Q: What does BEEF-vdW give for Pb2CaNP (P4/mmm)?
A: The volume is 24 Å³/atom.

Q: What does EAM (force field) give for monoclinic Fe-Pd-Pt compound FePd<sub>4</sub>Pt<sub>4</sub> (#12)?
A: The volume is 14 Å³/atom.

Task: estimate the PET-OMat-S (machine-learned potential) result for tetragonal Ta-Mn-Ni-Rh compound TaMnNiRh (#119).
Answer: volume 14 Å³/atom

Task: estimate the r2SCAN meta-GGA result for monoclinic Cu-Mg-Sn compound Cu<sub>4</sub>MgSn (#12).
Answer: volume 14 Å³/atom

Task: estimate the PET-OMAD-S (machine-learned potential) result for orthorhombic La<sub>2</sub>CuO<sub>4</sub> (remark: doubtful: it relaxed to a cell whose proportions differ from the given one's by over 8%).
Answer: volume 14 Å³/atom
Experiment gives it a volume of 13.63 Å³/atom (diffraction).

Q: What does HSE06 hybrid DFT give for monoclinic Hf-Ti-Zn-Al compound HfTi<sub>2</sub>Zn<sub>2</sub>Al<sub>2</sub> (#12) ((001) in-plane biaxial strain of +1.5%)?
A: The volume is 17 Å³/atom.

Q: What does DFT (PBEsol) give for monoclinic C2 N1 Si3 W6 (#3) ((001) in-plane biaxial strain of +1%)?
A: The volume is 13 Å³/atom.

Q: What does HSE06 hybrid DFT give for orthorhombic La-Ag-Au compound La<sub>2</sub>Ag<sub>3</sub>Au (#25)?
A: The volume is 25 Å³/atom.

Task: estimate the HSE06 hybrid DFT result for orthorhombic manganese cobalt carbide (MnCoC<sub>2</sub>) (#38) (under 6 GPa pressure).
Answer: volume 8 Å³/atom

Q: What does r2SCAN+rVV10 give for rhombohedral Ag-Al-Cd compound Ag<sub>9</sub>Al<sub>5</sub>Cd (#146)?
A: The volume is 18 Å³/atom.

Task: estimate the DFT (PBEsol) result for orthorhombic titanium molybdenum tantalum silicide (TiMo<sub>2</sub>TaSi<sub>4</sub>) (#25).
Answer: volume 15 Å³/atom

Task: estimate the HSE06+D3 result for monoclinic S4 Sc4 Se1 Te1 (#12).
Answer: volume 24 Å³/atom

Q: What does optPBE-vdW give for orthorhombic C2 N2 S3 (#62) (under 6 GPa pressure)?
A: The volume is 15 Å³/atom.
Experimentally, C2 N2 S3 (Pnma) at ambient pressure has a volume of 20.20 Å³/atom (diffraction).

Task: estimate the DFT (PBEsol) result for orthorhombic Hg6 S2 Se1 Te3 (#47).
Answer: volume 24 Å³/atom

Q: What does rev-vdW-DF2 give for trigonal Ni1 Sb4 Te7 (#164) (under 8 GPa pressure)?
A: The volume is 26 Å³/atom.

Q: What does mBEEF give for hexagonal hafnium zirconium platinum antimonide (Hf<sub>3</sub>Zr<sub>3</sub>PtSb<sub>2</sub>) (#189)?
A: The volume is 21 Å³/atom.